TlBiSe2 (No. 166) / r2SCAN / formation energy: -0.51 eV/atom
TiV2N (No. 129), neutral N-site vacancy (v_{N}) / r2SCAN / net magnetic moment of the vacancy supercell relative to the pristine supercell: 1.09 μ_B
PbTiO4 (P2/c) / HSE06 / calculated band-gap energy: 3.16 eV
CaPd3Sn2 (No. 12) / r2SCAN / density: 8.05 g/cm^3 / E_compound − E_competing phases: 36 meV/atom / cohesive energy (E_coh): 4.13 eV/atom / Fermi-level density of states: 0.46 per eV per atom
TiSi2O6 (No. 5) / r2SCAN / modulus of rigidity: 26 GPa / modulus of elasticity: 57 GPa
Mg3Se2S (Cc) / DD-r2SCANH with spin-orbit coupling / E_g^dir − E_g (DD-r2SCANH): 0.00 eV
SnV4O12 (No. 15) / r2SCAN / modulus of rigidity: 43 GPa / modulus of elasticity: 105 GPa
BaMn2Fe4O11 (No. 194), (10-10) facet / r2SCAN+U (remark: may be polar) / specific surface energy: 1.44 J/m^2
Mg2In2S5 (No. 164) / r2SCAN+rVV10 / volume per atom: 22.2 A^3/atom
Ni8CoRh15O32 (No. 8) / r2SCAN+U (remark: the magnetic order is undecided) / site magnetic moment (max.): 2.59 μ_B / magnetization: 0.00 T / absolute DOS spin polarization at E_F: 42 % / lowest energy among non-FM spin configurations, referenced to FM: -6 meV per magnetic atom
SrLaCuS3 (No. 62) / r2SCAN / calculated direct band gap: 1.35 eV; vs measured: SrLaCuS3 (alloy, Pnma): band gap 1.86 eV (diffuse reflectance)
Ag16Ta15WO48 (R-3), (01-12) surface / r2SCAN / specific surface energy: 1.21 J/m^2
SrMg3SiN4 (I41/a), neutral N vacancy, N-rich / r2SCAN / ΔE_f: 4.43 eV
Fe2Al (P-3m1) / r2SCAN / site magnetic moment (max.): 2.70 μ_B / magnetization: 1.51 T / absolute DOS spin polarization at E_F: 61 % / lowest energy among non-FM spin configurations, referenced to FM: 39.8 meV per magnetic atom
Ba3SiS5 (Pnma), neutral S vacancy / r2SCAN / net magnetic moment of the vacancy supercell relative to the pristine supercell: 0.00 μ_B
GdBiO3 (No. 148) / HSE06 / calculated band-gap energy: 4.12 eV; vs measured: GdBiO3 (fluorite-type cubic, Fm-3m): band gap 2.25 eV (powder, UV-Vis diffuse reflectance)